Simulation summary

1. Sn2Pt2Se3S5, 2D form: rev-vdW-DF2 (remark: doubtful) ionization energy 5.9 eV
2. ordered ZrS0.5Se1.5 (space group Cm), neutral Zr vacancy defect (next to 2 S and 4 Se), 36-atom host supercell, chemical potentials taken from the elemental phases: PET-MAD-S 1.6+D3(BJ) (machine-learned potential) (remark: doubtful: the cell, or its vacuum, may be too small for this result) formation energy 8.2 eV
3. vanadium monoselenide (11-20) (space group P6_3/mmc), 3.6 Å thick layer: HSE03 (remark: not the ground state) largest spin moment on one atom 2.721 μB
4. BaCu (10-10) (space group P6_3/mmc), 11.7 Å thick layer: PBE density of states within about 0.2 eV of the Fermi level 0.792 states/eV per atom
5. AlBN2 (space group Cm): PBE (remark: doubtful: it includes the strain energy of another functional's geometry) energy of mixing from BN and AlN in the P63mc structure 338.7 meV/atom
6. ordered Ta0.5Nb0.5Al3 (space group P4/mmm), neutral Al vacancy defect (next to 8 Al and 4 Nb), 32 atoms per supercell: PBEsol density of states within about 0.4 eV of the Fermi level 0.304 states/eV per atom
7. Ga2SeS (space group Pmn21), (110) surface, 10.4 Å film: PBEsol+D3(BJ) ionization energy 5.6 eV
8. In2S2Se (space group C2): PBE shear modulus (Hill average) 19.65 GPa, Young's modulus (Hill average) 53.68 GPa, Poisson's ratio (Hill average) 0.366, longitudinal speed of sound in a polycrystal 4.249 km/s, transverse speed of sound in a polycrystal 1.954 km/s, elastic Debye temperature 227.1 K
9. HfSSe (space group P3m1), 2D form, 1L nanosheet: LDA electron affinity 5.3 eV
10. ordered Hf0.5Zr0.5N (001) (space group I4_1/amd), 4.5 Å thick layer: vdW-DF-cx (remark: doubtful: it includes the strain energy of another functional's geometry) surface energy 2.0 J/m2
11. rhodium(III) oxide (0001) (space group R-3c), 18.7 Å thick layer: PBEsol0 electron affinity 3.6 eV
12. ordered Hf0.5Ti0.5O2 (001) (space group P2_1), 15.2 Å thick layer: LDA+U electron affinity 1.5 eV
13. 3R-MoS2 (space group R3m), sheet, 2 layers: r²SCAN+D3(BJ) theoretical smallest direct gap 1.754 eV
14. PdNi5 (100) (space group C2/m), 7.5 Å thick layer: r2SCAN density of states within about 0.2 eV of the Fermi level 1.015 states/eV per atom, spin polarisation near the Fermi level -71.62 %, largest spin moment on one atom 0.974 μB
15. Rb2SnO2 (100) (space group P2_12_12_1), 11.8 Å thick layer: PBE electron affinity 1.0 eV
16. BiSb3Te6, neutral Te vacancy (site 4 of 6) in a sheet, 20-atom cell: PBE electron affinity 4.3 eV
17. Hf4CN3 (space group Pm-3m): LDA density 14.06 g/cm³, mean distance to the nearest neighbour 2.246 Å, lattice constant a 4.493 Å, mean distance from C to its 6 nearest neighbours 2.246 Å, mean distance from N to its 6 nearest neighbours 2.246 Å
18. monoclinic zirconia (space group P2_1/c), neutral O vacancy defect (4-fold site), 24 atoms per supercell: PBE0@PBE theoretical widest gap near the Fermi level 3.208 eV, theoretical gap between filled and empty levels 2.680 eV; vs experimental value: undoped ZrO2 (P21/c): band gap 5.5 eV
19. YScAl4N6 (space group Cm): r2SCAN theoretical widest gap near the Fermi level 2.950 eV, theoretical gap between filled and empty levels 2.950 eV
20. BiSbS3 (space group P2_1/m), 2D form, 2 monolayers: LDA ionization energy 6.0 eV
21. β-GaS (space group P63/mmc), sheet, 4 layers: r2SCAN ionization energy 6.0 eV; vs experimental value: GaS (P63/mmc): ionisation energy 6.5 eV
22. filled skutterudite LaFe4P12: PBEsol lattice constant a 7.743 Å; vs experimental value: a = 7.832 Å (filled skutterudite)
23. 1T-titanium diselenide (space group P-3m1): LDA (remark: doubtful: it includes the strain energy of another functional's geometry) formation energy -1.2 eV/atom
24. HfZrTi4N6 (space group C2/m): PBEsol lattice constant a 9.672 Å, lattice constant b 4.338 Å, lattice constant c 6.114 Å, density 7.441 g/cm³, mean distance to the nearest neighbour 2.120 Å, β of the conventional cell 108.5 °